{"formula": "AlCu2Co3Ni6", "sg": "Immm", "xc": "WC", "density of states within about 0.4 eV of the Fermi level [states/eV per atom]": 1.131, "spin polarisation near the Fermi level [%]": -55.97, "largest spin moment on one atom [μB]": 1.694}
{"formula": "Zn2Hg3Cd2Te7", "sg": "Cm", "case": "neutral Zn vacancy (site 1 of 2), 42-atom cell, from the pure elements", "xc": "vdW-DF3-opt1", "remark": "doubtful: it includes the strain energy of another functional's geometry", "defect formation energy [eV]": 2.09}
{"formula": "CoLaO3", "sg": "Pnma", "case": "(001) face, 8.1 Å film", "xc": "HSE06", "ionization energy [eV]": 6.66}
{"formula": "ZnBaCl4", "sg": "Pbcn", "xc": "r2SCAN", "lattice constant a [Å]": 6.511, "lattice constant b [Å]": 15.39, "lattice constant c [Å]": 6.872, "experiment": "a = 6.49, b = 15.374, c = 6.824 Å (diffraction, on the paper's own axes)"}